{"compound": "YNi₆Sn₂", "space_group": "P6mm", "method": "r2SCAN meta-GGA", "max. atomic moment [μB]": 0.15, "saturation magnetisation μ_0M_s [T]": 0.06, "magnitude of the spin polarization at the Fermi level [%]": 1, "ferromagnetic stabilization energy relative to the lowest competing magnetic order [meV per magnetic atom]": 1}
{"compound": "A15 Mo₃Ga", "method": "r2SCAN meta-GGA", "ΔHf [eV atom⁻¹]": -0.2, "experimental value": "formation enthalpy = -66.4 kJ/mol, or -0.172 eV/atom (powder, high-temperature direct synthesis calorimetry)"}
{"compound": "Tl₂CuF₄", "space_group": "P2₁/c", "method": "r²SCAN+rVV10", "ΔHf [eV atom⁻¹]": -1.9}
{"compound": "MgIn₂Cl₄", "space_group": "I4̄2d", "method": "DFT (PBE)", "ΔHf [eV atom⁻¹]": -1.3}
{"compound": "Rb₂NiCrCl₆", "space_group": "I4/mmm", "system": "transition: Néel", "method": "r²SCAN+U+rVV10 fit to orders", "Curie-Weiss temperature from energy mapping [K]": -112, "magnon bandwidth from energy mapping [meV]": 98, "magnon velocity vm by energy-mapping analysis [km/s]": 24.9}
{"compound": "Cu₂SiS₃", "space_group": "Imm2", "method": "HSE06 with spin-orbit coupling", "computed energy gap [eV]": 1.1, "experimental value": "Cu2SiS3 (Cc): band gap = 2.56 eV (powder)"}
{"compound": "EuMg₂Sb₂", "space_group": "P3̄m1", "method": "r²SCAN+rVV10", "mass per unit volume [g/cc]": 5.07, "ΔE vs. competing phases [meV per atom]": -117, "E_coh per atom [eV atom⁻¹]": 3.23}
{"compound": "Ac₆CoIn₂", "space_group": "Immm", "method": "r2SCAN meta-GGA", "magnetic moment per atom [μB/atom]": 0.0}
{"compound": "MnMo₂O₇", "space_group": "R3̄", "method": "r2SCAN meta-GGA", "ΔHf [eV atom⁻¹]": -2.1}
{"compound": "o-lutetium manganite", "method": "DFT (PBE)", "magnetic moment per atom [μB/atom]": 0.0}
{"compound": "InPaF₆", "space_group": "Cmme", "method": "r2SCAN meta-GGA", "electronic part of the relative permittivity at the r²SCAN level": 3.16}
{"compound": "defect chalcopyrite zinc indium selenide", "method": "HSE06 hybrid DFT", "computed direct band gap [eV]": 1.96, "mass per unit volume [g/cc]": 5.22, "ΔE vs. competing phases [meV per atom]": -19, "experimental value": "smallest direct gap = 1.82 eV (thiogallate, 300 K, optical), density = 5.36 g/cm³ (tetragonal, directly measured, not X-ray)"}